DFT results

* orthorhombic HfTaNb$_2$C$_4$ (No. 65): PBE K$_0$ 292 GPa
* trigonal MoVS$_2$Se$_2$ (No. 156): r²SCAN DOS near E$_F$ (about ±0.4 eV) 0.210 states/eV per atom, spin polarisation near the Fermi level -30.58 %, maximum site-projected spin moment 0.981 μB
* cubic KSb$_2$ (No. 227): PBEsol+D3(BJ) (remark: doubtful) DOS near E$_F$ (about ±0.2 eV) 0.843 states/eV per atom
* hexagonal LiCdB$_2$ (No. 187), at 6 GPa: PBE lattice parameter a 4.100 angstrom, cell parameter along the c axis 3.217 angstrom, crystal density 4.998 g/cm^3, average nearest-neighbour interatomic distance 1.988 angstrom, mean Cd-site bond distance (CN = 3) 2.367 angstrom
* B1 yttrium arsenide: PET-OMAD-S (machine-learned potential) average volume per atom 23.8 A^3/atom [experiment: volume = 24.21 Å³/atom (diffraction)]
* monoclinic ordered Zr$_{0.25}$Ti$_{0.75}$Si (No. 9), +1.5% biaxial strain in the (001) plane: PBE average volume per atom 16.0 A^3/atom
* m-Ni$_4$B$_3$, +1% biaxial strain in the (001) plane: LDA lattice parameter a 6.324 angstrom, cell length b 4.836 angstrom, cell parameter along the c axis 7.643 angstrom, crystal density 7.765 g/cm^3, average nearest-neighbour interatomic distance 1.955 angstrom, shortest Ni–neighbor distance in the first coordination shell 2.013 angstrom [experiment: Ni4B3 (C2/c): a = 6.428, b = 4.88, c = 7.819 Å (crystal structure refinement, on the paper's own axes); unstrained Ni4B3 (monoclinic, C2/c): density = 7.43 g/cm³ (theoretical density from lattice)]
* B2 VFe: PBEsol elastic tensor component C$_{12}$ 203.7 GPa, elastic tensor component C$_{44}$ 73.86 GPa, maximum site-projected spin moment 0.925 μB [experiment: ordered moment = 0.9 μB (for Fe, ordered alloy, sublattice average, slight atomic disorder, neutron diffraction)]
* HfSn$_2$SSe$_5$, atomically thin sheet: LDA IP 6.00 eV
* tetragonal TaRhCo$_2$ (No. 123), +1.5% biaxial strain in the (100) plane: r2SCAN+rVV10 DOS near E$_F$ (about ±0.2 eV) 0.670 states/eV per atom, ⟨v$_F$⟩ 3.409 10⁵ m/s
* SbVBi2I2 (P-6m2), on the lattice of SbTaBi2I2: PBE+D3(BJ) average nearest-neighbour interatomic distance 3.051 angstrom, mean V-site bond distance (CN = 6) 2.924 angstrom
* antiferrodistortive strontium titanate: PBE relative energy vs. the P4/mbm polymorph -0.82 meV/atom
* Pb2HfTiO6 (P4/mmm), at 15 GPa: PBEsol relative volume change -6.820 %
* AgAuO (P4/mmm), at 2.5 GPa: PET-OMAD-S (machine-learned potential) (remark: without LO-TO splitting) maximum zone-center phonon frequency (no LO-TO splitting) 468 cm^-1
* Na4PtO4 (I4/m): MACE-MPA-0 (machine-learned potential) elastic tensor component C$_{44}$ 13.95 GPa, Poisson's ratio ν$_H$ in the Hill approximation 0.305, polycrystalline P-wave velocity 3.617 km/s, transverse wave speed c$_T$ in a polycrystalline solid 1.916 km/s, Debye temperature from elastic constants 265.5 K
* orthorhombic PbSiO$_4$ (No. 31): PBEsol formation enthalpy -1.66 eV atom⁻¹
* monoclinic hafnium oxide (No. 14), +1% biaxial strain in the (010) plane: PBE calculated E$_g$^dir 4.209 eV [experiment: unstrained HfO2 (monoclinic, P21/c): smallest direct gap = 5.61 eV (powder, 300 K, diffuse reflectance)]
* Hg2TeS (Ima2): SCAN DOS near E$_F$ (about ±0.2 eV) 0.364 states/eV per atom
* layered lithium niobite, +3% biaxial strain in the (0001) plane: GW (G0W0@PBEsol) calculated E$_g$^dir 2.207 eV
* α-quartz germanium dioxide: PBE calculated E$_g$^dir 3.291 eV [experiment: band gap = 6.6 eV (hexagonal, quartz type)]
* orthorhombic ordered PdSi$_{0.5}$Ge$_{0.5}$ (No. 26): r²SCAN DOS near E$_F$ (about ±0.2 eV) 0.266 states/eV per atom
* Ca3SeTe2 (P-6m2): PET-OMat-S (machine-learned potential) Hill shear modulus 22.28 GPa, isotropic Young's modulus in the Voigt–Reuss–Hill (VRH) scheme 56.11 GPa, elastic tensor component C$_{11}$ 66.12 GPa, elastic tensor component C$_{12}$ 24.85 GPa, elastic tensor component C$_{13}$ 20.87 GPa, elastic tensor component C$_{33}$ 85.20 GPa
* rhombohedral NiBrI (No. 160): MACE-MPA-0+D3(BJ) (machine-learned potential) average volume per atom 25.8 A^3/atom
* rhombohedral Ag$_2$In (No. 166): PET-OMAD-S (machine-learned potential) average volume per atom 18.7 A^3/atom